Crystal, Symmetry, System, Theory, Remark, Atomic volume [Å3/atom], experimental value
body-centered cubic potassium, -, -, PBEsol, doubtful, 70.7, volume = 75.62 Å³/atom (diffraction)
C, Fd-3m, -1% biaxial strain in the (001) plane, GFN1-xTB (tight binding), -, 5.5, "unstrained C (Fd-3m): volume = 5.67 Å³/atom (293 K, diffraction)"